GGA-PBE predicts that the (0001) surface of 4H-Ge (P63/mmc) (13.4 Å film, hydrogen-capped) has an ionization energy of 4.37 eV.
GGA-PBE gives orthorhombic OsRuB4(110) surface (Pmm2) (4.9 Å slab) a density of states within about 0.2 eV of the Fermi level of 0.392 states/eV per atom.
GGA-PBE gives a two-dimensional crystal of rhombohedral GeSb2Se4 (R3m) (2-layer slab) a calculated band gap of 0.00 eV.
GGA-PBE gives trigonal MgCdZnO3 (P-3m1) a lattice constant a of 3.137 Å and a lattice constant c of 15.65 Å.
GGA-PBE predicts that orthorhombic Au3Ag2(001) surface (Immm) (21.5 Å slab) (remark: doubtful: it includes the strain energy of another functional's geometry) has a surface energy of 1.06 J/m2.
GGA-PBEsol predicts that a (100)-cut slab of ordered W0.8Mo0.2 (parent-cubic {211} orientation, thickness of about 13 Å, with replacement of the outermost tungsten by cobalt) has a mean distance to the nearest neighbour of 2.519 Å, a height between the outermost atoms of 10.55 Å and a distance from a replaced site to the nearest atom of the rest of the film of 2.315 Å.
GGA-PBE predicts that rhombohedral Cu3NbSe3S (R3m) has a mean electron mass of 1.14 m_e.
GGA-PBEsol gives the v_Se× defect in 1T-PtSe2 (27-atom supercell, Pt-rich conditions) (remark: doubtful: it includes the strain energy of another functional's geometry) a defect formation energy of 1.80 eV.
PBE0@PBE predicts that zinc blende AlP(110) surface (5.8 Å slab) has a calculated smallest direct gap of 1.942 eV. In the lab, bulk AlP (F-43m) shows a smallest direct gap of 3.6 eV (298 K, at zone centre).
DFT-LDA gives the v_Si× defect (site 3 of 4) in orthorhombic ordered Ge0.375Si0.625 (Amm2) (+1% equibiaxial strain in (100) ∥ cubic {110}, supercell size: 32 atoms) a calculated gap between filled and empty levels of 0.000 eV.
GGA-PBE gives the (11-20) surface of GaAlP2 (R3m) (7.7 Å film) an electron affinity of 4.27 eV.
GGA-PBEsol predicts that orthorhombic InGaAlAs3(010) surface (Imm2) (10.4 Å slab) has a calculated smallest direct gap of 0.897 eV.
PET-MAD-S 1.6 (machine-learned potential) predicts that orthorhombic InGa2As3(100) surface (Imm2) (10.2 Å slab) has a surface energy of 0.61 J/m2.
GGA-PBEsol predicts that monoclinic Cd3Hg3SeS2Te3 (Cm) has a density of 6.726 g/cm³, a mean distance to the nearest neighbour of 2.615 Å, a lattice constant a of 7.620 Å, a lattice constant b of 13.21 Å, a lattice constant c of 7.623 Å and a β of the conventional cell of 109.4 °.
vdW-DF-cx predicts that orthorhombic TiSiGe(110) surface (F222) (8.5 Å slab) (remark: doubtful: it includes the strain energy of another functional's geometry) has a surface energy of 2.22 J/m2.
PBE+D3(BJ) predicts that the v_Ge× defect (site 1 of 2) in monoclinic SiGe2N4 (P21/m) (28-site supercell) (remark: doubtful: the moment doesn't fit the electron count, so bands are partly filled on this k-mesh) has a calculated widest gap near the Fermi level of 2.140 eV and a calculated gap between filled and empty levels of 0.000 eV.
GGA-PBEsol gives trigonal CdGeN2(11-20) surface (P3m1) (8.2 Å slab) a mean distance to the nearest neighbour of 1.919 Å, a distance between the film's outermost nuclei of 7.296 Å and a shortest distance between two atoms of 1.761 Å.
optB88-vdW gives the In_Nb defect (site 1 of 2) in distorted 1T-NbTe2 (1 out of 9) (remark: doubtful: it includes the strain energy of another functional's geometry) a substitution energy of 1.85 eV.
GGA-PBEsol gives a (100)-cut slab of Ag3Sn (approx. thickness 7 Å, Cu instead of the outermost Ag) a work function of 4.52 eV.
MACE-MPA-0 (machine-learned potential) predicts that GaAl4P4As (Cm) (remark: without LO-TO splitting) has a top optical phonon of 425 cm-1.
SCAN predicts that the S_N defect (next to 6 Hf) in cubic Hf3NbN4 (Pm-3m) (1 out of 16) (remark: doubtful: it includes the strain energy of another functional's geometry) has a substitution energy of 3.54 eV.
r2SCAN meta-GGA predicts that orthorhombic Ni3CuAl4 (Cmmm) has a density of states within about 0.4 eV of the Fermi level of 0.304 states/eV per atom.
r2SCAN meta-GGA gives orthorhombic SrHfO3(001) surface (Pnma) (11.5 Å slab) a calculated band gap of 4.26 eV. When SrHfO3 (Pnma) is measured, the band gap is 6.1 eV (film, spectroscopic ellipsometry).
r2SCAN meta-GGA predicts that the (10-10) surface of hexagonal NiSe (P63/mmc) (12.6 Å film) has a work function of 5.21 eV.
GGA-PBE predicts that the B_C defect in trigonal Y2CH2 (P-3m1) (1 out of 6) has a density of states within about 0.4 eV of the Fermi level of 0.321 states/eV per atom.
PBEsol+D3 predicts that wurtzite MgSe (P63mc) has a calculated smallest direct gap of 2.542 eV. In the lab, MgSe (zinc blende, F-43m) shows a band gap of 4.05 eV (300 K).
DFT-LDA predicts that the v_S× defect (site 2 of 4) in trigonal TiMoS2Se2 (P3m1) (36-site supercell) has a density of states within about 0.4 eV of the Fermi level of 0.342 states/eV per atom.
EAM (force field) gives monoclinic FeCoPdNi (Pm) (remark: doubtful: it relaxed to a cell whose proportions differ from the given one's by over 8%) a shear modulus (Hill average) of 43.85 GPa, a Young's modulus (Hill average) of 120.8 GPa, a highest zone-centre vibration of the computed cell of 310.5 cm⁻¹, a Poisson's ratio (Hill average) of 0.378, a longitudinal speed of sound in a polycrystal of 4.836 km/s and a transverse speed of sound in a polycrystal of 2.144 km/s.
GGA-PBE gives MnP-type MoAs(001) surface (12.8 Å slab) a work function of 4.63 eV.
HSE06 hybrid DFT gives a sheet of W2S3Se (Cm) (1 layer) (remark: doubtful) an electron affinity of 3.29 eV.
DFT-LDA predicts that the Mn_Sc defect in tetragonal BaSc4Si3 (P4/mmm) (doped with 25% manganese) has a density of states within about 0.4 eV of the Fermi level of 0.838 states/eV per atom, a spin polarisation near the Fermi level of -10.44 %, a net spin moment of the cell of 2.895 μB and a largest spin moment on one atom of 3.025 μB.
GGA-PBEsol gives tetragonal SnCuO2(100) surface (P4/nmm) (7.7 Å slab) a work function of 4.63 eV.